Calculated properties

Calculations on monoclinic Ti2WAl2 (C2/m) (-2.4% biaxial strain in the (001) plane) with HSEsol yield a volume of 15.1 Å³/atom. With r²SCAN, we obtain for orthorhombic Pb2SnS3 (Amm2) (remark: doubtful) a hole mass (harmonic mean over directions) of 0.374 m_e. Calculations on HfCuGa2 (Cmcm) with r²SCAN-L yield a density of states within about 0.2 eV of the Fermi level of 0.455 states/eV per atom. Calculations on monoclinic V9MoW (Cm) (at 4.5 GPa) with r²SCAN yield a lattice constant a of 12.40 Å, a lattice constant b of 4.261 Å, a lattice constant c of 6.478 Å, a density of 8.282 g/cm³, a mean distance to the nearest neighbour of 2.537 Å and a shortest distance from W to its first shell of neighbours of 2.529 Å. When TaS2 (Fmm2) at ambient pressure is measured, the volume is 35.06 Å³/atom (diffraction). Calculations on rhombohedral TaS2 (R3m) (at 6 GPa) with optB88-vdW yield a volume of 18.0 Å³/atom. With GGA-PBEsol, we obtain for tetragonal KMnF2Cl2 (P4/mmm) a volume of 19.6 Å³/atom. With BEEF-vdW, we obtain for orthorhombic Rh5Ni (Cmmm) a density of states within about 0.2 eV of the Fermi level of 1.889 states/eV per atom. Calculations on C10H8Br2Fe (P21) (at 3 GPa) with HSE12s yield a calculated smallest direct gap of 5.520 eV. With r²SCAN, we obtain for HfSn2SiO8 (Pmmn) a volume of 11.0 Å³/atom. Calculations on cubic MoFe4Au (F-43m) (+2% biaxial strain in the (001) plane, other dimensions held) with TM (remark: doubtful) yield a net magnetic moment of 1.13 μB/atom. With rVV10, we obtain for triclinic C6Cl8O4 (P-1) (remark: doubtful) a mean electron effective mass of 5.72 m_e. Calculations on LiCd2GaTe4 (I-42m) with GGA-PBEsol yield a lowest optical phonon at the zone centre (negative if imaginary) of 39.11 cm⁻¹. With OFR2, we obtain for δ′-Ti2N (+1.2% uniaxial strain along [001]) a density of states within about 0.2 eV of the Fermi level of 0.419 states/eV per atom, an energy relative to the unstrained cell of 1.353 meV/atom and a uniaxial stress, positive in tension of 3.245 GPa. Calculations on tetragonal AuHg2AlS4 (I-42m) (on the lattice of AgHg2AlS4) with r²SCAN yield a calculated smallest direct gap of 0.279 eV. With r²SCAN, we obtain for Ag2HgGeSeTe3 (P1) (remark: doubtful: a label or description may not fit the structure that was computed) an energy relative to the Cm order with 50% unlike pairs of 0.125 meV/atom. With GGA-PBEsol, we obtain for CuSbSe (Pmn21) a volume of 20.7 Å³/atom. With GGA-PBEsol, we obtain for hexagonal U3RuRh2Sn3 (P-6) a lattice constant a of 7.229 Å, a lattice constant c of 3.988 Å, a density of 12.67 g/cm³, a mean distance to the nearest neighbour of 2.783 Å, a shortest distance from U to its first shell of neighbours of 2.913 Å and a longest distance from U to its first shell of neighbours of 3.319 Å. With PET-MAD-S 1.6 (machine-learned potential), we obtain for orthorhombic V5AuC2 (Immm) a formation energy of -0.43 eV/atom. Calculations on BeZn5Te6 (P3m1) with rVV10 (remark: doubtful: it includes the strain energy of another functional's geometry) yield a formation energy of -0.37 eV/atom. Calculations on orthorhombic In5PSb4 (Cmmm) (at 2 GPa) with r²SCAN yield a lattice constant a of 5.629 Å, a lattice constant b of 23.37 Å, a lattice constant c of 4.001 Å, a density of 6.891 g/cm³, a mean distance to the nearest neighbour of 2.953 Å and a shortest distance from Sb to its first shell of neighbours of 3.010 Å. With PBEsol+D3(BJ), we obtain for MgHg5Te6 (P3m1) (remark: doubtful: it includes the strain energy of another functional's geometry) a formation energy of -0.16 eV/atom. Measurements on unstrained CO2 (cubic, Pa-3) find a density of 1.56 g/cm³ (194 K). Calculations on orthorhombic CO2 (Pbcn) (-0.75% biaxial strain in the (100) plane) with HSE06+D3 yield a lattice constant a of 4.890 Å, a lattice constant b of 6.371 Å, a lattice constant c of 5.893 Å, a density of 1.592 g/cm³, a mean distance to the nearest neighbour of 1.162 Å and a shortest distance from C to its first shell of neighbours of 1.162 Å. With DFT-LDA, we obtain for monoclinic CaSiP2O8 (C2/c) a calculated band gap of 5.65 eV. With HSE, we obtain for monoclinic SrTaBr7 (P2_1/m) (remark: doubtful: the cells may differ in a second way, such as a distortion that only some of them made, so their differences needn't come from the stated change) a calculated smallest direct gap of 2.291 eV.